Crystal, Symmetry, System, expt., Method, Remark, Result
tetragonal Sr₇Fe₂Al₂Ti₄As₂O₁₇, I4/mmm, -, -, r2SCAN, -, shear modulus μ 93 GPa; Young's modulus 227 GPa
monoclinic H₆B₈O₁₅, Pc, -, -, r2SCAN+rVV10, -, volume per atom 6.9 Å3/atom
orthorhombic YNiCoO₄, Pnma, -, -, r2SCAN+U, -, "theoretical smallest direct band-gap energy Eg,dir 1.10 eV"
NbV2Mn6, I4/mmm, (109) surface, -, r2SCAN, -, surface energy 1.93 J m-2
monoclinic Y₃Ni₆N, Cm, -, -, r2SCAN, -, D_calc 7.08 g/cc; energy above the lowest-energy combination of other phases 87 meV per atom; cohesive energy (E_coh) 5.09 eV/atom; density of states at the Fermi level 0.63 per eV per atom
orthorhombic NaZnAl₂N₃, Pnnm, -, -, r2SCAN, -, volume per atom 11.6 Å3/atom
Mg11Ni2Mn7Ge10O40, R-3m, -, -, r2SCAN+U, -, net spin moment 0.00 μB per atom
tetragonal La₃V₄O₁₂, I4/mmm, -, -, r2SCAN, -, highest magnetic moment on any atom 0.89 μ_B; magnetic polarization J 0.00 T; magnitude of the spin polarization at the Fermi level 0.00 %; ferromagnetic stabilization energy relative to the lowest competing magnetic order -39 meV per magnetic atom
orthorhombic K₃OsNb₂O₆(BO₃)₂, Pmm2, -, -, r2SCAN, -, bulk modulus B 161 GPa
perovskite SrIrO3, Pnma, -, -, r2SCAN, the crystal is unstable, ΔE for O₂ release 2.45 eV per molecule
tetragonal WOCl₃ (tungsten oxytrichloride), P-42₁m, -, -, r2SCAN+U+rVV10, -, bulk modulus B 20 GPa
tetragonal MnAuF₃, P4mm, -, -, r2SCAN+U, the magnetic order is undecided, net spin moment 0.81 μB per atom
CaCu5-type LaNi5, P6/mmm, "double counting: fixed, bands: r2scan, kelvin: 600", "LaNi5 (P6/mmm): band gap = 0 eV (a metal, no gap)", "r2SCAN+DMFT at 600 K with a fixed double counting, paramagnetic", -, DMFT-calculated electronic gap of the paramagnet 0.0 eV; maximum single-axis long-lived local moment of the paramagnetic phase from DMFT 0.20 μ_B
monoclinic FeSeF₇, C2, -, -, r2SCAN+U+rVV10, -, highest magnetic moment on any atom 4.08 μ_B; magnetic polarization J 0.00 T; ferromagnetic stabilization energy relative to the lowest competing magnetic order -119 meV per magnetic atom
Y6S11, P2/c, -, -, r2SCAN+rVV10, -, volume per atom 21.1 Å3/atom
Pb2HgF6, Cmce, -, -, r2SCAN, -, net spin moment 0.00 μB per atom
chalcopyrite ZnGeSb₂ (114), I-42d, -, -, r2SCAN, -, surface energy 0.59 J m-2
orthorhombic SnV₂O₅, Pmmn, -, -, r2SCAN+U+rVV10, -, net spin moment 0.00 μB per atom
monoclinic VCrGe₂, C2/m, -, -, r2SCAN, -, E_f -0.11 eV/atom
triclinic Cu₈Fe₄Sc₄Sn₂O₂₁, P1, -, -, r2SCAN+U, -, bulk modulus B 160 GPa
CoFe3In3SnO12, P63mc, -, -, r2SCAN+U, -, bulk modulus B 177 GPa
SrNb, P4/nmm, -, -, r2SCAN, -, volume per atom 37.6 Å3/atom
orthorhombic SrSi₆, Cmcm, -, -, r2SCAN, -, D_calc 3.16 g/cc; energy above the lowest-energy combination of other phases 107 meV per atom; cohesive energy (E_coh) 4.33 eV/atom; density of states at the Fermi level 0.24 per eV per atom
tetragonal La₈CoFe₃Ti₄Si₄N₁₂, P-42m, -, -, r2SCAN, -, volume per atom 15.7 Å3/atom